DFT results

With r²SCAN, we obtain for monoclinic In5Ga3Sb8 (space group C2/m, no. 12) a formation energy from the elements of 0.0 eV per atom.
Calculations on Ba3MoO6 (space group C2/m) with DFT-LDA yield a direction-averaged hole mass m_h (harmonic mean) of 1.832 m_e.
With PET-OMat-S (machine-learned potential), we obtain for trigonal Ta3V2CN4 (space group P3m1, no. 156) a compression modulus of 320 GPa.
With HSE, we obtain for tetragonal Ca4AgO5 (space group I4/m, no. 87) an average DOS within approximately ±0.2 eV of the Fermi level of 0.267 states/eV per atom.
With DFT-LDA, we obtain for tetragonal MnFe2Cd (space group P4/mmm, no. 123) (remark: doubtful) a Voigt–Reuss–Hill shear modulus of 70.21 GPa, an aggregate Young's modulus Y (VRH) of 183.6 GPa, a second-order elastic constant C11 of 217.4 GPa, a second-order elastic constant C12 of 170.5 GPa, a second-order elastic constant C13 of 129.4 GPa and a second-order elastic constant C33 of 171.2 GPa.
Calculations on B1 BaO (+3% shear, axes [001] and [110]) with r²SCAN (remark: doubtful) yield a direction-averaged hole mass m_h (harmonic mean) of 1.014 m_e.
With PET-OMat-S (machine-learned potential), we obtain for tetragonal Ir2Cu2Al3 (space group I4mm, no. 107) a compression modulus of 169 GPa.
With DD-r²SCANH, we obtain for orthorhombic NaCuSe (space group Cmme, no. 67) ((001) plane strained biaxially by -2%) a calculated band gap of 3.5 eV.
With MS-PBEl, we obtain for trigonal MgCu5S5Se (space group P3m1, no. 156) ((0001) plane strained biaxially by -1.5%) a V/N of 19 Å^3/atom.
With HSE, we obtain for monoclinic Sn3O4 (space group P2_1/c, no. 14) a calculated band gap of 2.8 eV. In the lab, Sn3O4 (P21/c) shows a band gap of 2.46 eV (powder, nanostructure, UV-vis diffuse reflectance).
Calculations on orthorhombic Na3LiS4 (space group Amm2, no. 38) with GGA-PBEsol yield a direction-averaged hole mass m_h (harmonic mean) of 2.299 m_e.
With r²SCAN, we obtain for hexagonal PbCdSe2 (space group P6_3mc, no. 186) (under uniaxial strain of -3% in the [11-20] direction) a lattice parameter along the a axis of 4.269 angstrom, a lattice constant c of 15.69 angstrom, a density ρ of 6.560 g/cm³, a mean nearest-neighbour distance of 2.714 angstrom, a shortest center-to-vertex distance in the Cd coordination polyhedron of 2.661 angstrom and a distance from Cd to its farthest first-shell neighbor of 2.673 angstrom.
Calculations on trigonal NiRh2Ge3 (space group P-3m1, no. 164) with r²SCAN yield a density ρ of 9.724 g/cm³, a mean nearest-neighbour distance of 2.574 angstrom, a lattice parameter along the a axis of 4.225 angstrom, a lattice constant c of 5.329 angstrom and a mean first-shell distance at the Ge site of 2.741 angstrom.
With MS2, we obtain for tetragonal NbPt6Ga (space group P4/mmm, no. 123) a V/N of 15 Å^3/atom.
Calculations on MgZrF6 (space group P4/mmm) (P4/mmm order with 33% unlike pairs) with GGA-PBEsol yield a V/N of 17 Å^3/atom.
Calculations on orthorhombic Hf4Mo (space group Fmmm, no. 69) with mBEEF (remark: doubtful: it includes the strain energy of another functional's geometry) yield a relative energy E_rel (reference: R-3m structure) of 111.4 meV per atom.